First-principles data

In the lab, bulk Sb2Se3 (orthorhombic, Pnma) shows a band gap of 1.2 eV.
Q: What does r²SCAN+D3(BJ) give for a sheet of Sb2Se3 (Pnma) (2 layers)?
A: The calculated band gap is 1.0 eV.

Task: estimate the PBE result for orthorhombic La2PtAlSi2 (Imm2).
Answer: lattice constant a 4.253 Å, lattice constant b 4.309 Å, lattice constant c 14.90 Å, density 6.763 g/cm³, mean distance to the nearest neighbour 2.709 Å and shortest distance between two atoms 2.426 Å

Task: estimate the PBE0@PBE result for a 2D sheet of trigonal MoSeTe (P-3m1) (N = 2 layers).
Answer: calculated smallest direct gap 2.598 eV

Task: estimate the PBEsol result for monoclinic In4GaAsPSb3 (Cm).
Answer: mean distance from As to its 4 nearest neighbours 2.645 Å and mean distance from P to its 4 nearest neighbours 2.537 Å

Q: What does PET-OMAD-S (machine-learned potential) give for a (001)-oriented surface of orthorhombic NbW2Si6 (Fmmm) (t_film = 6.8 Å)?
A: The surface energy is 2.3 J/m².

Task: estimate the MACE-MPA-0 (machine-learned potential) result for a (001)-oriented surface of monoclinic molybdenum tetraphosphide (C2/c) (t_film = 10.8 Å).
Answer: surface energy 0.9 J/m²

Q: What does MEAM (force field) give for a (110)-oriented surface of B2 nickel monoaluminide (Pm-3m) (t_film = 10.1 Å)?
A: The surface energy is 1.7 J/m².

Q: What does PET-OMat-S (machine-learned potential) give for orthorhombic Ti3MoN2 (Imm2)?
A: The volume is 13 Å³ per atom.

When PbSe (Fm-3m) is measured, the electron affinity is 4.2 eV.
Q: What does rSCAN give for the (001) surface of rock-salt PbSe (Fm-3m) (15.6 Å film)?
A: The electron affinity is 3.7 eV.

Task: estimate the PBEsol result for a (010)-oriented surface of MnP-type platinum monosilicide (t_film = 5.4 Å) (remark: doubtful).
Answer: density of states within about 0.2 eV of the Fermi level 0.394 states/eV per atom

Task: estimate the r²SCAN+rVV10 result for a 2D sheet of CdI2-type iron dibromide (N = 2 layers).
Answer: cleavage energy 0.2 J/m²

Q: What does PBE give for a (010)-oriented surface of orthorhombic InGaAlAs3 (Imm2) (t_film = 10.4 Å)?
A: The ionization energy is 5.0 eV.

Q: What does PBE give for a (100)-oriented surface of monoclinic RuNiGe2 (P2_1) (t_film = 4.8 Å)?
A: The work function is 4.5 eV.

Q: What does HSE06 give for a 2D sheet of rhombohedral GeSb2Se2Te2 (R3m) (N = 2 layers)?
A: The calculated smallest direct gap is 0.347 eV.

Q: What does PBE+D3(BJ) give for trigonal Al6Ga2Te2Se3S3 (P3m1)?
A: The hole mass (harmonic mean over directions) is 0.318 m_e and the energy of mixing from Ga8Te2Se3S3 and Al8Te2Se3S3 in the P3m1 structure is 6.689 meV/atom.

Task: estimate the optB88-vdW result for Cl(Se) (site 1 of 3) in trigonal ordered HfSe1.5Te0.5 (P3m1) (1 out of 12).
Answer: density of states within about 0.4 eV of the Fermi level 0.475 states/eV per atom

Q: What does vdW-DF-C09 give for LiPd (P-6m2)?
A: The density of states within about 0.4 eV of the Fermi level is 0.309 states/eV per atom.

Task: estimate the LDA result for a neutral Mo vacancy in MoAlB MAB phase (Cmcm) (30-atom cell).
Answer: density of states within about 0.4 eV of the Fermi level 0.290 states/eV per atom

Task: estimate the rev-vdW-DF2 result for a 2D sheet of orthorhombic PbSnO2 (Imma) (N = 2 layers).
Answer: mean distance to the nearest neighbour 2.255 Å, height between the outermost atoms 7.597 Å and mean spacing of the layers 5.073 Å

Q: What does r²SCANh give for tetragonal BaSrTiHfO6 (I-4)?
A: The calculated band gap is 3.9 eV.

Task: estimate the PET-MAD-S 1.6+D3(BJ) (machine-learned potential) result for orthorhombic ordered Mg0.25Cd0.75O (Amm2).
Answer: volume 16 Å³ per atom

Q: What does PET-OMat-S (machine-learned potential) give for neutral V(Ge) (site 4 of 7) in trigonal Ge7Si5 (P3m1) (Ge-rich case, periodic cell with 48 atoms)?
A: The formation energy is 2.6 eV.

Q: What does LDA give for orthorhombic TaMo3S8 (Pmm2)?
A: The density of states within about 0.4 eV of the Fermi level is 0.230 states/eV per atom.

Q: What does PET-OMat-S (machine-learned potential) give for Mg(Mo) in molybdenum (1 out of 32)?
A: The substitution energy is 0.9 eV.

Q: What does PBEsol give for a (110)-oriented surface of tetragonal MnAu2 (I4/mmm) (t_film = 11.8 Å)?
A: The mean distance to the nearest neighbour is 2.737 Å, the distance between the film's outermost nuclei is 9.488 Å and the shortest distance between two atoms is 2.730 Å.

Task: estimate the PBEsol result for a (001)-oriented surface of FeB-type titanium monosilicide (t_film = 5.0 Å).
Answer: mean distance to the nearest neighbour 2.455 Å, distance between the film's outermost nuclei 4.302 Å and shortest distance between two atoms 2.372 Å

Task: estimate the PBE result for the (010) surface of InGa2Al2As5 (Cm) (6.2 Å film).
Answer: surface energy 0.6 J/m²

Task: estimate the PBEsol result for a sheet of WSSe.
Answer: lattice constant a 3.207 Å and height between the outermost atoms 3.244 Å

Q: What does PBE give for L12 ZnPt3 (Pm-3m)?
A: The formation energy is -0.3 eV per atom.

Q: What does PBE give for a neutral Ti vacancy (site 1 of 2) in TiIrO4 (Pmmm) (24-atom cell, from the pure elements)?
A: The formation energy is 10.8 eV.

Q: What does MACE-MPA-0 (machine-learned potential) give for trigonal CaZn2AsSb (P3m1)?
A: The bulk modulus is 48 GPa.

As measured, Ni (Fm-3m) has an ordered moment of 0.62 μB (for Ni, neutron scattering).
Task: estimate the PBE result for nickel.
Answer: density of states within about 0.4 eV of the Fermi level 1.549 states/eV per atom, spin polarisation near the Fermi level -67.98 % and largest spin moment on one atom 0.682 μB